With AM05, we obtain for rock-salt BaSe (Fm-3m) a volume of 35.7 Å³ per atom. In experiments on it, the volume is 35.94 Å³/atom (diffraction).

With SevenNet-0+D3(BJ) (machine-learned potential), we obtain for Na2TeO4 (I-42m) a shear modulus (Hill average) of 4.77 GPa, a Young's modulus (Hill average) of 13.33 GPa, an elastic constant C11 of 35.97 GPa, an elastic constant C12 of 20.78 GPa, an elastic constant C13 of 19.76 GPa and an elastic constant C33 of 20.02 GPa.

With PET-OMAD-S (machine-learned potential), we obtain for W2Si3C5 (R3m) a formation energy of 0.12 eV per atom.

Calculations on Sc4GaPS2 (P2/m) with DFT (PBEsol) yield a formation energy of -1.52 eV per atom.

Calculations on pyrochlore Lu2V2O7 (Fd-3m) (+2.4% uniaxial strain along [110], other dimensions held) with r2SCAN+D3(BJ) yield a density of states within about 0.4 eV of the Fermi level of 0.214 states/eV per atom, a spin polarisation near the Fermi level of 99.97 %, a largest spin moment on one atom of 0.893 μB, an energy relative to the unstrained cell of 6.472 meV/atom and a uniaxial stress, positive in tension of 7.654 GPa. In experiments on unstrained Lu2V2O7 (Fd-3m), the ordered moment is 0.97 μB (powder, for V, 5 K, SQUID saturation moment per V).

Calculations on Mo2Zn (P-3m1) with DFT (r2SCAN) yield a density of states within about 0.2 eV of the Fermi level of 0.339 states/eV per atom, a mean Fermi velocity of 6.142 10⁵ m/s, a Drude plasma energy (mean over directions) of 5.054 eV, a Drude plasma energy (in the basal plane) of 5.335 eV, a Drude plasma energy (along c) of 4.439 eV and a resistivity times mean free path, ρλ (mean over directions) of 13.53 10⁻¹⁶ Ω m².

Calculations on In3GaO6 (R3) with DFT (r2SCAN) yield a lattice constant a of 5.379 Å, a lattice constant c of 14.23 Å, a density of 7.125 g/cm³ and a mean distance to the nearest neighbour of 2.045 Å.

With DFT (r2SCAN), we obtain for BaMgZrSe4 (P4/nbm) a lowest optical phonon at the zone centre (negative if imaginary) of 35.08 cm⁻¹, a mean electronic relative permittivity of 4.672, a long-wavelength refractive index (mean over directions) of 2.162 and a birefringence (extraordinary less ordinary index) of -0.040.

Calculations on ScNaTe2 (R3m) (in the ScAgTe2 lattice) with B1WC yield a calculated smallest direct gap of 2.392 eV.

Calculations on KBrCl2 (R-3m) with PET-MAD-S 1.6 (machine-learned potential) yield a lowest optical phonon at the zone centre (negative if imaginary) of 61.69 cm⁻¹.

Calculations on Ti4SiC2S (P-6m2) with DFT (PBEsol) yield a calculated band gap of 0.00 eV.

Calculations on Cd2BiSbO6 (R-3) with r2SCAN+rVV10 yield a hole mass (harmonic mean over directions) of 1.333 m_e.

With SevenNet-0 (machine-learned potential), we obtain for LaCu2AsP (I4mm) (remark: doubtful: it relaxed to a cell whose proportions differ from the given one's by over 8%) a bulk modulus of 89 GPa.

With DFT (PBEsol), we obtain for SrSb2SnO6 (R3) a density of 5.337 g/cm³, a mean distance to the nearest neighbour of 2.067 Å, a lattice constant a of 6.016 Å, a lattice constant c of 16.25 Å and a mean distance from Sb to its 6 nearest neighbours of 2.492 Å.

With DFT (r2SCAN), we obtain for LaSc5O9 (Cm) a static dielectric constant of 23.2.

With HISS, we obtain for CuIn3Sb2Te2 (P-4m2) (uniaxially strained by -2% along [100]) a calculated smallest direct gap of 0.857 eV, an energy relative to the unstrained cell of 2.794 meV/atom and a uniaxial stress, positive in tension of -1.396 GPa.